DFT results

SiC [P3m1], ε$_{biax}$ = +3% in the (11-20) plane by QSGW -> theoretical E$_{g}$ 2.68 eV [experiment: unstrained SiC (P63mc): band gap = 3.33 eV (optical)]
ZnAlGaSe$_{3}$Te [P1] by rSCAN -> theoretical E$_{g}$ 2.14 eV
NbO [Pm-3m], -1% uniaxial strain parallel to [111] by HSE06 hybrid DFT -> theoretical E$_{g}$ 0.00 eV [experiment: unstrained NbO (NaCl type, Pm-3m): band gap = 0 eV (a metal, no gap)]
LuScCu$_{2}$O$_{2}$Se$_{2}$ [P4mm] by DFT (PBEsol) -> theoretical E$_{g}$ 1.22 eV
AuCuSn [Imm2] by DFT-LDA (remark: doubtful: it relaxed to a cell whose proportions differ from the given one's by over 8%) -> theoretical E$_{g}$ 0.00 eV
Ta$_{2}$Au$_{2}$In [I4/mmm], at the lattice parameters of Ta$_{2}$Rh$_{2}$In by r2SCAN meta-GGA -> theoretical E$_{g}$ 0.00 eV
orthorhombic SrZrO$_{3}$ [Pnma], ε$_{biax}$ = -1% in the (001) plane by r2SCAN meta-GGA -> theoretical E$_{g}$ 4.31 eV
Sr$_{2}$ZrO$_{4}$ [Pbam] by r2SCAN0+SOC -> theoretical E$_{g}$ 6.16 eV
ScIn$_{3}$GaN$_{5}$ [R3m], ε$_{biax}$ = -1.5% in the (0001) plane by HSE06 hybrid DFT -> theoretical E$_{g}$ 1.47 eV
A15 Mo$_{3}$Sn, ε$_{biax}$ = -1% in the (001) plane by DFT (PBEsol) -> theoretical E$_{g}$ 0.00 eV
rhombohedral BaTiO$_{3}$ by HSE06 hybrid DFT -> theoretical E$_{g}$ 3.75 eV [experiment: BaTiO3 (P4mm): band gap = 3.2 eV]
GaAl$_{2}$B$_{2}$N$_{5}$ [R3m], (0001) biaxial strain, ε$_{∥}$ = -2.25%, ε$_{⊥}$ = 0 by r2SCAN meta-GGA -> theoretical E$_{g}$ 2.87 eV
CO [Pnma] by HSE06+D3 -> theoretical E$_{g}$ 7.57 eV
tetragonal rutile SnO$_{2}$, -3% uniaxial strain parallel to [001] by HSE06 hybrid DFT -> theoretical E$_{g}$ 3.13 eV [experiment: SnO2 (P42/mnm): band gap = 3.7 eV (n-type)]
Ta8Si3Ge [P422] by DFT-LDA -> theoretical E$_{g}$ 0.00 eV
ZrMoN [P4/nmm], +1% axial strain along [110] at fixed cross-section by HSE06 hybrid DFT -> theoretical E$_{g}$ 0.00 eV
TaNbV$_{2}$Al$_{2}$ [Imm2] by r2SCAN meta-GGA -> theoretical E$_{g}$ 0.00 eV
TaV$_{3}$O$_{10}$ [P1] by BEEF-vdW -> theoretical E$_{g}$ 1.75 eV
LiZrRhSn [F-43m], (001) biaxial strain, ε$_{∥}$ = -2.25%, ε$_{⊥}$ = 0 by DFT-LDA -> theoretical E$_{g}$ 1.46 eV
ZrMoSe$_{3}$Te [P3m1], ε$_{biax}$ = -0.5% in the (0001) plane by HSE03 -> theoretical E$_{g}$ 0.00 eV
monoclinic HfO2 [P21/c], -1% biaxial strain in the (010) plane by r2SCAN meta-GGA -> theoretical E$_{g}$ 4.63 eV [experiment: unstrained HfO2 (monoclinic, P21/c): band gap = 5.8 eV]
Na2NiZnO4 [P2/m], -2.4% uniaxial strain along [100] by vdW-DF-C09 -> theoretical E$_{g}$ 0.00 eV
Ba$_{4}$SbICl$_{4}$ [Cm] by r2SCAN meta-GGA -> theoretical E$_{g}$ 1.87 eV
SrPbCl$_{2}$I$_{2}$ [P-1] by DD-PBE0 -> theoretical E$_{g}$ 4.49 eV